Calculated properties

compound & space group & case & theory & volume [Å³/atom] & lab value \\
\hline
orthorhombic TlAlPAs & Pmm2 & - & PBEsol+D3 & 24.2 & - \\
monoclinic ScGa3O6 & Cm & +1% biaxial strain in the (001) plane & GFN1-xTB (tight binding) & 10.9 & - \\
monoclinic CrMnO4 & P21/m & -1.6% uniaxial strain along [001] & DFT-PBEsol & 10.1 & unstrained CrMnO4 (Cmcm): volume = 12.84 Å³/atom (298 K, diffraction) \\
orthorhombic TaRuIrCo & Pmmm & -0.5% biaxial strain in the (100) plane & DFT-r2SCAN & 13.7 & - \\
monoclinic CuZr & Cm & - & DFT-PBE & 17.6 & - \\
rhombohedral TiSn3Te8 & R-3m & - & SevenNet-0 (machine-learned potential) & 33.6 & - \\
rhombohedral AuMnC2O6 & R-3 & at 10 GPa & DFT (LDA) & 9.4 & - \\
Zn2SSe & Pmn21 & -0.8% biaxial strain in the (010) plane & DFT-PBEsol & 20.5 & - \\
cubic Pt2ZnSn & F-43m & - & PET-OMAD-S (machine-learned potential) & 16.2 & - \\
Ge3N4 & P31c & - & PET-OMat-S (machine-learned potential) & 12.8 & - \\
wurtzite zinc sulfide & - & +2% biaxial strain in the (0001) plane & SevenNet-0 (machine-learned potential) & 20.8 & unstrained ZnS (P63mc): volume = 19.81 Å³/atom (diffraction) \\
rhombohedral PbSiBi2 & R3m & - & r2SCAN+rVV10 & 34.2 & - \\
GeSb2Se4 & R3m & - & vdW-DF-C09 & 25.9 & - \\
orthorhombic TaRh2CuAl8 & Cmmm & - & MACE-MPA-0 (machine-learned potential) & 17.8 & - \\
CsSe2O6 & Fd-3m & - & DFT-PBE & 13.7 & - \\
hexagonal Ba3Cr2SnO9 & P63mc & - & PBE+U & 13.8 & - \\